Simulation summary

Q: What does DFT-r2SCAN give for Sc2SrSnO6 (R3)?
A: The mass per unit volume is 5.048 g/cm^3, the mean distance to the closest neighbouring atom is 2.092 Å, the lattice parameter along the a axis is 5.526 Å, the c-axis length is 14.64 Å and the mean bond length between the Sr site and its 6 nearest neighbours is 2.555 Å.

Task: estimate the DFT-r2SCAN result for Ba₄H₄ICl₃ (I4mm).
Answer: mass per unit volume 4.346 g/cm^3, mean distance to the closest neighbouring atom 2.889 Å, lattice parameter along the a axis 6.372 Å, c-axis length 14.80 Å and mean bond length between the Cl site and its 14 nearest neighbours 3.575 Å

Task: estimate the rVV10 result for ZrWSe₂Te₂ (P-6m2) (remark: doubtful).
Answer: mass per unit volume 7.527 g/cm^3, lattice parameter along the a axis 3.500 Å, c-axis length 14.32 Å and mean bond length between the Zr site and its 6 nearest neighbours 2.946 Å

Task: estimate the DFT-r2SCAN result for LaAl₂SiSn (P3m1).
Answer: mass per unit volume 4.609 g/cm^3, mean distance to the closest neighbouring atom 2.681 Å, lattice parameter along the a axis 4.428 Å, c-axis length 7.208 Å and mean bond length between the La site and its 6 nearest neighbours 3.215 Å

Task: estimate the rev-vdW-DF2 result for GeS (Cmc2₁).
Answer: mass per unit volume 4.130 g/cm^3, mean distance to the closest neighbouring atom 2.440 Å, lattice parameter along the a axis 3.728 Å, lattice parameter b 10.74 Å, c-axis length 4.206 Å and mean bond length between the Ge site and its 3 nearest neighbours 2.467 Å
Experiment gives GeS (amorphous) a density of 3.31 g/cm³ (red-brown form, specific gravity).

Task: estimate the DFT-r2SCAN result for ordered GaP₀.₆As₀.₄ (R3m).
Answer: mass per unit volume 4.628 g/cm^3, mean distance to the closest neighbouring atom 2.377 Å, lattice parameter along the a axis 3.915 Å, c-axis length 47.95 Å and mean bond length between the Ga site and its 4 nearest neighbours 2.398 Å

Task: estimate the DFT-r2SCAN result for Rb₃WO₃F₃ (R3).
Answer: mass per unit volume 4.756 g/cm^3, mean distance to the closest neighbouring atom 2.181 Å, lattice parameter along the a axis 6.482 Å, c-axis length 15.70 Å and mean bond length between the Rb site and its 6 nearest neighbours 2.870 Å

Q: What does DFT-r2SCAN give for CaAu₂GaAl (I-4m2)?
A: The mass per unit volume is 8.697 g/cm^3, the mean distance to the closest neighbouring atom is 2.722 Å, the lattice parameter along the a axis is 4.173 Å and the mean bond length between the Au site and its 5 nearest neighbours is 2.622 Å.

Q: What does r2SCAN+rVV10 give for SrMnSn (P4/nmm)?
A: The mass per unit volume is 5.240 g/cm^3, the mean distance to the closest neighbouring atom is 3.024 Å, the lattice parameter along the a axis is 4.653 Å, the c-axis length is 7.650 Å and the mean bond length between the Sr site and its 8 nearest neighbours is 3.407 Å.
Experimentally, SrMnSn (P4/nmm) has a = 4.659, c = 7.743 Å (diffraction).

Task: estimate the DFT-r2SCAN result for B19 TiNi.
Answer: mass per unit volume 6.607 g/cm^3, mean distance to the closest neighbouring atom 2.527 Å, lattice parameter along the a axis 4.086 Å, lattice parameter b 2.858 Å, c-axis length 4.587 Å and mean bond length between the Ni site and its 12 nearest neighbours 2.659 Å
When TiNi (austenite, Pm-3m) is measured, the density is 6.45 g/cm³.

Task: estimate the DFT-r2SCAN result for GaB₂As₂Sb (P3m1).
Answer: mass per unit volume 5.541 g/cm^3, mean distance to the closest neighbouring atom 2.149 Å, lattice parameter along the a axis 3.700 Å, c-axis length 9.174 Å and mean bond length between the B site and its 4 nearest neighbours 2.207 Å

Q: What does DFT-r2SCAN give for Sr₂LaNbO₆ (C2/m)?
A: The mass per unit volume is 5.502 g/cm^3, the mean distance to the closest neighbouring atom is 2.142 Å, the lattice parameter along the a axis is 10.20 Å, the lattice parameter b is 5.969 Å, the c-axis length is 6.018 Å and the conventional unit-cell parameter β is 124.0 degrees.